Computed values

crystal, symmetry, functional, result, expt.
BiTaO4, I41/a, PBEsol, average volume per atom 13.2 Å³/atom, BiTaO4 (Pnna): volume 13.72 Å³/atom (diffraction)
Ti2MoAu, Ama2, r2SCAN, dimensionless electron–phonon coupling λel-ph 0.561; mean free path le of conduction electrons at 300 K 2.519 nm, -